{"formula": "Rh2FeSn", "sg": "I4/mmm", "xc": "r²SCAN", "maximum local magnetic moment [Bohr magnetons]": 3.38, "magnetization [T]": 0.81, "abs(P(EF)) [%]": 8, "expt.": "saturation moment per atom 0.925 μB"}
{"formula": "Zr3NiGe3", "sg": "C2/m", "case": "(10-1) surface, no spin", "xc": "r²SCAN", "γ_surf [J/m^2]": 1.85}
{"formula": "CdGa10O16", "sg": "R3m", "xc": "r²SCAN", "bulk modulus [GPa]": 188}
{"formula": "CaCd3", "sg": "Pnma", "xc": "r²SCAN", "E_form [eV per atom]": -0.31, "expt.": "CaCd3 (phase not stated): formation enthalpy -126 kJ/mol"}
{"formula": "HfMn3", "sg": "P3m1", "xc": "r²SCAN", "bulk modulus [GPa]": 83}
{"formula": "IrCuGa2", "sg": "Cmme", "xc": "r²SCAN", "E_form [eV per atom]": -0.37}
{"formula": "TmRh3B", "sg": "Pm-3m", "xc": "r²SCAN", "remark": "4f moments left out; the magnetic order is undecided", "maximum local magnetic moment [Bohr magnetons]": 0.16, "magnetization [T]": 0.07, "abs(P(EF)) [%]": 6, "magnetic energy difference ΔE = E_other − EFM (lowest-energy other order) [meV per magnetic atom]": 2, "expt.": "saturation moment per atom 1.16 μB (polycrystal, magnetization at 2 K in 120 kOe)"}
{"formula": "Sr23ScZr4O32", "sg": "Cmmm", "xc": "r2SCAN0", "net spin moment [Bohr magnetons per atom]": 0.00}
{"formula": "Fe7Al12", "sg": "P-1", "xc": "GGA-PBEsol", "E_form [eV per atom]": -0.31}
{"formula": "HoO(NO3)", "sg": "Aem2", "case": "(1 0 0) slab", "xc": "r2SCAN+rVV10", "remark": "4f levels left out", "semi-local DFT electron affinity (EA) [eV]": 5.04, "semilocal ionisation potential IP = E_vac − EV [eV]": 8.28}
{"formula": "Y3TaN4", "sg": "Cmmm", "case": "interstitial B atom", "xc": "r²SCAN", "B–host binding energy for a single guest atom [eV]": -2.58, "V(host + one B atom) − V(host) [Å^3]": 19.7, "change in total cell magnetisation on addition of one boron atom [Bohr magnetons]": 0.00}
{"formula": "Nb3W2B6", "sg": "Cmmm", "case": "(1 0 1) slab", "xc": "r²SCAN", "work function [eV]": 4.40}
{"formula": "CaSb4Te7", "sg": "P-3m1", "xc": "HSE", "calculated band gap Eg [eV]": 0.76}
{"formula": "Zr2NiAl3", "sg": "R-3m", "xc": "r²SCAN", "lowest E_f (antisite pair) [eV]": 0.28}
{"formula": "V18Mo18C17O", "sg": "P3m1", "case": "non-spin-polarized", "xc": "r²SCAN", "crystal density [g/cm^3]": 7.59, "cohesive energy per atom [eV per atom]": 6.26, "density of states at the Fermi level [per eV per atom]": 0.485}
{"formula": "ThMg15", "sg": "P-6m2", "xc": "r²SCAN", "atomic volume [A^3/atom]": 23.9}
{"formula": "Gd5Y3O12", "sg": "I212121", "case": "ion: O, by: vacancy, directions: 3", "xc": "a search for hops corrected in HSE06 (with a learned potential, which alone relaxed some or all structures)", "remark": "here with no correction for the supercell's size", "V_O diffusion barrier E_mig for transport in all three directions at the HSE06 level [eV]": 0.90}
{"formula": "high-pressure orthorhombic iron tetraphosphide", "xc": "r²SCAN", "net spin moment [Bohr magnetons per atom]": 0.00}
{"formula": "ilmenite silver antimonate", "case": "non-spin-polarized", "xc": "r²SCAN", "atomic volume [A^3/atom]": 13.8, "expt.": "AgSbO3 (Fd-3m): volume 13.44 Å³/atom (298 K, diffraction)"}
{"formula": "BaSrLa4O8", "sg": "Pmc21", "xc": "r²SCAN", "elastic shear modulus [GPa]": 42, "Young's modulus E [GPa]": 106}
{"formula": "titanite-type CaAlTaO5", "xc": "r²SCAN", "elongation ratio of the Wulff shape": 1.11, "flatness of the equilibrium crystal habit": 1.14, "Wulff area ratio A_{hkl}/A_total for the dominant form [%]": 39, "average surface energy γ_avg of the Wulff particle [J/m^2]": 1.218, "nanoparticle formation energy (size 5 nm) [eV per atom]": -3.192, "equilibrium crystal shape (ECS) sphericity Ψ": 0.91}
{"formula": "BaMg11Al", "sg": "C2/m", "xc": "r²SCAN", "E_form [eV per atom]": -0.06}
{"formula": "Nb2Ga5", "sg": "P4/mbm", "xc": "r²SCAN", "E_form [eV per atom]": -0.31}
{"formula": "HfCoZn", "sg": "Cmcm", "xc": "r²SCAN", "E_form [eV per atom]": -0.31}